- Heusler FeCo2Ge: DFT-PBEsol magnetization M 1.35 μB per atom; vs experiment: saturation moment per atom 1.498 μB (polycrystal, saturation magnetization)
- Cs2Zn2AsP (P-6m2), superlattice, 1/1 stacking: PET-OMAD-S (machine-learned potential) ΔH_f -0.41 eV per atom